Calculated properties

Experiment gives unstrained Te (P3121) a volume of 33.94 Å³/atom (diffraction).
Q: What does PBEsol+D3 give for Te (tellurium) (P3₁21, No. 152) (+0.5% uniaxial strain parallel to [0001]) (remark: doubtful: it relaxed to a cell whose proportions differ from the given one's by over 8%)?
A: The V/N is 30.9 Å^3/atom.

Q: What does optB86b-vdW give for GeMo₂SiSb₂ (P4̄m2, No. 115)?
A: The average DOS within approximately ±0.2 eV of the Fermi level is 0.795 states/eV per atom.

Q: What does HSE06+D3 give for Au₂N₂C₂SO (Pm, No. 6)?
A: The unit-cell edge length a is 3.622 Å, the b-axis length is 6.458 Å, the crystallographic density Dx is 5.346 g/cc, the average nearest-neighbour interatomic distance is 1.446 Å, the cell angle beta (conventional cell) is 95.99 deg and the shortest S–neighbor distance in the first coordination shell is 1.555 Å.

Task: estimate the r2SCAN result for Cs2NaCdF6 (Fm-3m).
Answer: V/N 17.7 Å^3/atom

Q: What does HSE06 give for SrCa3S4 (Cmmm)?
A: The calculated Eg^dir is 3.389 eV.

Q: What does PBEsol+DMFT give for SrTiPd2Al (I-4m2)?
A: The largest long-lived d-shell local moment in the paramagnetic state is 0.629 μB, the max. instantaneous d moment is 1.752 μB and the quasiparticle mass renormalisation is 1.341.

Q: What does PBEsol give for HfTaMoRu (P4mm, No. 99)?
A: The V/N is 16.5 Å^3/atom.

Q: What does mTASK give for CuAgCdGeS₂Te₂ (C2, No. 5) (remark: doubtful)?
A: The mh* (harmonic average over directions) is 0.329 mₑ.

Task: estimate the HSE06 result for Ta₂W₂MoN₅ (P3m1, No. 156) (+1.6% uniaxial strain parallel to [0001]).
Answer: calculated VBM–CBM gap 0.00 eV

Q: What does r2SCAN give for In2AlSb3 (Imm2)?
A: The calculated Eg^dir is 0.633 eV.

Task: estimate the r2SCAN result for SrSbBiO₆ (P312, No. 149) (+3% uniaxial strain parallel to [112̄0]).
Answer: static dielectric constant ε0 10.1

Task: estimate the r2SCAN+rVV10 result for InSbGeTe4 (R3m) (-2% biaxial strain in the (0001) plane) (remark: without LO-TO splitting).
Answer: highest phonon wavenumber at q = 0 (without LO–TO splitting) 179 1/cm